compound  space group  functional  theoretical bandgap energy [eV]  observed
Mg2HfO4  P4_122  HSE06  6.62  -
MgBe3Po2Te2  Pmm2  an optimally tuned hybrid with spin-orbit coupling  2.14  -
InGa4Sb5  R3m  HSE06  0.44  -
GeO2 (germanium oxide)  C2/c  HSE06  5.47  GeO2 (rutile, P42/mnm): band gap 4.6 eV (single crystal, spectroscopic ellipsometry)